First-principles data

Crystal  Symmetry  System  Theory  Remark  Result  experimental value
vanadium aluminium carbide  R$\bar{3}$m  -  PET-OMAD-S (machine-learned potential)  -  ΔH$_{f}$ -0.53 eV/atom  V2AlC (P63/mmc): formation enthalpy = -188 kJ/mol, or -0.488 eV per atom (give or take 0.037, at 298 K, from a reaction's equilibrium temperature)
indium bismuth oxide InBiO$_{4}$  P2/c  -  PBEsol  -  V/N 13.1 Å3/atom  -
calcium palladium antimonide Ca$_{2}$Pd$_{3}$Sb  R$\bar{3}$m  -  LDA (VWN)  -  mean density of states in a window of roughly ±0.2 eV centred on E$_{F}$ 0.482 states/eV per atom  -
Mg-Mo-Rh compound MgMoRh$_{2}$  P4/mmm  -  r2SCAN  doubtful  average band velocity magnitude at E$_{F}$ 5.104 10⁵ m/s  -
yttrium hypocarbide electride  -  under biaxial strain of -0.8% in the (0001) plane  BEEF-vdW  -  V/N 22.6 Å3/atom  unstrained Y2C (R-3m): volume = 22.71 Å³/atom (diffraction)
TiAs$_{2}$S$_{6}$  R3  under biaxial strain of +0.75% in the (0001) plane  HSE06+D3  -  calculated minimum vertical band gap 2.365 eV; total energy per atom referenced to zero strain 0.470 meV atom⁻¹; mean in-plane stress σ$_{∥}$ (positive = tensile) 0.646 GPa  -
Y-Pd-Ga compound YPd$_{5}$Ga  P4/mmm  -  HSE06  -  V/N 16.9 Å3/atom  -
Cu-In compound Cu$_{2}$In  R3m  -  HSE06  -  calculated band gap 0.00 eV  -
AgInSSe  I2$_{1}$2$_{1}$2$_{1}$  -  PBEsol  -  ΔH$_{f}$ -0.40 eV/atom  -
palladium thallium chloride PdTl$_{2}$Cl$_{6}$  Fm$\bar{3}$m  -  BLYP  -  bulk elastic modulus 14 GPa  -
SrCa3Zn2  P4mm  -  LDA (VWN)  -  mean density of states in a window of roughly ±0.2 eV centred on E$_{F}$ 0.771 states/eV per atom  -
MoTiSe2Te2  P2/m  -  MS0  doubtful: it includes the strain energy of another functional's geometry  ΔH$_{f}$ -0.52 eV/atom  -
Nb-W compound NbW$_{2}$  Cmme  -  rMS-RPBEl  -  mean density of states in a window of roughly ±0.2 eV centred on E$_{F}$ 0.474 states/eV per atom  -
gadolinium indate  R$\bar{3}$c  -  r²SCANh  -  maximum spin magnetic moment on a single atom 6.785 μ_B  -
Ir-Pd compound IrPd  R$\bar{3}$m  -  PBEsol  -  V/N 14.2 Å3/atom  -
Zr-Ti compound Zr$_{2}$Ti  I4/mmm  -  r2SCAN  -  mean density of states in a window of roughly ±0.4 eV centred on E$_{F}$ 1.685 states/eV per atom; direction-averaged Drude plasma frequency 4.880 eV; ab-plane unscreened plasma frequency 4.799 eV; free-carrier plasma energy in the c direction 5.038 eV; direction-averaged ρλ 7.722 10⁻¹⁶ Ω m²; bulk resistivity × MFP, basal plane 7.939 10⁻¹⁶ Ω m²  -